DFT results

Crystal  Space group  Method  Result  expt.
IrSc$_3$O  #63  r2SCAN  enthalpy of formation -1.78 eV atom⁻¹  -
CuHf$_4$Si$_3$  #25  r2SCAN  atomic volume 17.0 Å^3/atom  -
Ga$_2$TiZr$_2$  #127  r2SCAN  bulk modulus 119 GPa  -
AlPtFeHf  #216  r2SCAN  real dielectric function ε$_1$(633 nm) 6.6; dielectric loss factor ε″ at 633 nm wavelength 13  -
Sr2OTe  P4/nmm  r2SCAN+rVV10  density of states effective mass for electrons 0.43 m_e; conduction-band effective DOS at 300 K 7e+18 cm^-3; splitting between the lowest and second-lowest conduction bands 0.78 eV; effective mass of holes 0.84 m_e; density of states effective mass of holes 2.4 m_e; hole effective density of states (Nv) at 300 K 9.5e+19 cm^-3  -
Pt$_4$Sr$_3$Sb$_4$  #71  r2SCAN+rVV10  real dielectric function ε$_1$(633 nm) -4.4; dielectric loss factor ε″ at 633 nm wavelength 13  -
Pt$_4$La$_2$Ge$_3$As  #115  r2SCAN  bare intraband plasma frequency ħω_p 4.24 eV; smallest principal value of unscreened ħω_p 2.37 eV; lowest volume plasmon energy E$_p$ 15.43 eV; LSPR quality factor −ε′/ε″ (λ = 633 nm) 0.01; opaque-surface solar absorptance α$_{sol}$ 44 %; fraction of daylight transmitted by a 10-nm-thick film 32 %  -
TaYO$_4$  #36  r2SCAN  enthalpy of formation -3.47 eV atom⁻¹  TaYO4 (M' monoclinic, P2/c): formation enthalpy = -3.571 eV/atom (powder, 298 K, oxide melt solution calorimetry with literature oxide enthalpies)
RbHBrF  #8  r2SCAN+rVV10  absolute value of the nuclear quadrupole coupling constant of hydrogen 0.194 MHz; position of the highest-frequency peak in the hydrogen NQR spectrum 0.147 MHz; V$_{zz}$(Br) 10.5 ×10²¹ V/m²; asymmetry parameter of the electric field gradient at Br 0.21; absolute value of the nuclear quadrupole coupling constant of bromine 78.6 MHz; position of the highest-frequency peak in the bromine NQR spectrum 39.6 MHz  -
ScCdCsO$_3$  #63  r2SCAN  V$_{zz}$(Cs) 17.3 ×10²¹ V/m²; asymmetry parameter of the electric field gradient at Cs 0.03; absolute value of the nuclear quadrupole coupling constant of cesium 1.43 MHz; position of the highest-frequency peak in the cesium NQR spectrum 0.307 MHz; V$_{zz}$(Cd) 2.47 ×10²¹ V/m²; asymmetry parameter of the electric field gradient at Cd 0.85  -
Al$_2$MoTi$_2$  #12  r2SCAN  intraband plasma frequency 3.26 eV; Fermi velocity v$_F$ (rms) 3.11 ×10⁵ m/s; λ × ρ$_0$ 15.7 ×10⁻¹⁶ Ω m²; minimum plasma energy ħω_p 2.90 eV; max. plasma freq. 3.72 eV; electrical resistivity times electron mean free path (ρ·λ) for transport along the best axis 12.1 ×10⁻¹⁶ Ω m²  -
Pt2Cm2O7  Fd-3m  HSE06  calculated smallest direct gap 2.88 eV; bandgap calculated with spin–orbit coupling (SOC) 2.24 eV  -
In$_3$Hg$_4$Li$_4$  #10  r2SCAN  450 nm reflectance 74 %; 550 nm reflectance 74 %; 633 nm reflectance 76 %; 650 nm reflectance 77 %  -
CsNH$_4$O  #12  r2SCAN+rVV10  density of states effective mass of holes 14 m_e; hole effective density of states (Nv) at 300 K 1.3e+21 cm^-3; VB1–VB2 splitting 0.00 eV  -
NiCo$_6$Ti$_5$  #71  r2SCAN  average net Bader charge per Ti atom 1.34 e; average net Bader charge per Co atom -1.06 e; average net Bader charge per Ni atom -0.35 e  -
C12H16AgBF4N4O2  P-4  r2SCAN+rVV10  atomic volume 10.1 Å^3/atom  volume = 11.48 Å³/atom (293 K, diffraction)
CaZnP2O7  P21/c  r2SCAN  electron m* (∥ b) 0.52 m_e; m$_e$* (⊥ bc) 0.53 m_e; electron effective mass along c 0.55 m_e  -
Ga$_6$Cs$_2$Ge$_3$S$_{14}$  #164  r2SCAN+rVV10  atomic volume 24.5 Å^3/atom  -
Y$_8$BTe$_3$Se$_3$  #166  r2SCAN+rVV10  450 nm reflectance 25 %; 550 nm reflectance 29 %; 633 nm reflectance 38 %; 650 nm reflectance 40 %  -
CsBiVCl6  P312  HSE06  calculated E$_{gap}$ 3.22 eV  -
Cu8GaAl2  C2/m  r2SCAN  bare intraband plasma frequency ħω_p 7.70 eV; smallest principal value of unscreened ħω_p 7.34 eV; lowest volume plasmon energy E$_p$ 16.58 eV; LSPR quality factor −ε′/ε″ (λ = 633 nm) 1.1; opaque-surface solar absorptance α$_{sol}$ 23 %; fraction of daylight transmitted by a 10-nm-thick film 36 %  -
ULiNa$_2$O$_4$  #139  r2SCAN+U shifted to the HSE06 gap  RI (long-wavelength limit) 1.83; electronic dielectric constant 3.36; refractive index n (λ = 589 nm) 1.87; long-wavelength refractive-index anisotropy 0.112; birefringence (λ = 589 nm) 0.114; Abbe number V$_d$ 37  -
NH$_4$NaPO$_3$F·H$_2$O  #7  r2SCAN+rVV10  shear modulus μ 14.7 GPa; elastic modulus 38.9 GPa; Poisson's ratio 0.32; density 2.02 g/cc; K 35.8 GPa; universal anisotropy factor A$_U$ 0.49  -
F6GeK2Zn  R-3  r2SCAN  occupation n_3p per K atom 6.0; centre of gravity of the occupied K 3p states with respect to the top of the valence band -12.63 eV; occupation n_3d per Zn atom 9.9; centre of gravity of the occupied Zn 3d states with respect to the top of the valence band -4.77 eV; occupation n_4s per Ge atom 1.8; centre of gravity of the occupied Ge 4s states with respect to the top of the valence band -4.72 eV  -